At the HSE06 level, the Cd_Cu defect (site 2 of 5) in Co3Ag4Cu5 [P3m1, trigonal] (20% Cd) shows an electronic DOS in a window of about ±0.4 eV centered on the Fermi energy of 0.265 states/eV per atom, a spin polarization near the Fermi level of -13.06 % and a maximum local spin moment of 2.290 μB. According to rVV10, a 2D slab of In2Sb4Se4Te5 [Cm, monoclinic] (1 layer) has an enthalpy of formation of -0.1 eV/atom. According to HSE06+D3(BJ), BaRh2F12 [P-1] has a theoretical widest band gap in the vicinity of the Fermi level of 2.183 eV, a theoretical electronic gap between occupied and empty levels of 1.994 eV and a maximum local spin moment of 1.135 μB. According to HSE06, a (100)-oriented film of ZrCo2P2 (about 7 Å thick (on the ordered crystal's own axes), with Cu for the outermost Co) has a theoretical E_g of 0.0 eV. Measurements on ZrGeO4 (I41/a) find a = 4.87, c = 10.57 Å (scheelite type). At the HSE06 level, scheelite-type zirconium germanate shows an a-axis length of 4.862 Å, a c of 10.55 Å, a theoretical density of 6.067 g/cm³, an average nearest-neighbour interatomic distance of 1.830 Å and a Zr–neighbour distance averaged over the 8 closest atoms of 2.203 Å. According to r2SCAN, AuSn3Sb [P21/c] has an a-axis length of 10.33 Å, a unit-cell edge length b of 4.466 Å, a c of 12.47 Å, a theoretical density of 8.005 g/cm³, an average nearest-neighbour interatomic distance of 2.770 Å and an angle β between the conventional lattice vectors a and c of 103.2 deg. According to HSE06, ZrPdSn(100) [Pnma, orthorhombic] (13.0 Å film) (remark: doubtful: it includes the strain energy of another functional's geometry) has an E_surf of 1.6 J/m^2. At the HSE06 level, Sr3Ca4Zn(110) [P4/mmm, tetragonal] (5.5 Å film) (remark: doubtful: it includes the strain energy of another functional's geometry) shows an E_surf of 0.4 J/m^2. Experiment gives undoped SiO2 (phase not stated) a band gap of 9.0 eV (300 K). At the HSE06 level, the Zn_Si defect (site 2 of 2) in moganite (silicon dioxide) [C2/c, monoclinic] (1 in 18) shows a theoretical widest band gap in the vicinity of the Fermi level of 4.857 eV, a theoretical electronic gap between occupied and empty levels of 1.656 eV, a total magnetization of the cell of 2 μB and a maximum local spin moment of 0.686 μB. At the PBEsol level, MgPb4Se5 [C2/m, monoclinic] shows a directionally averaged hole effective mass (harmonic mean) of 0.158 mₑ. As measured, MoNi4 (I4/m) has a volume of 11.66 Å³/atom (diffraction). At the PBEsol level, MoNi4 [I4/m, tetragonal] shows a volume of 11 A^3/atom. At the HSE06 level, a neutral Al vacancy (site 2 of 2) in AlBAs2 [R3m] (72-atom cell, from the pure elements) (remark: doubtful: it includes the strain energy of another functional's geometry) shows a formation energy E_f of 2.2 eV.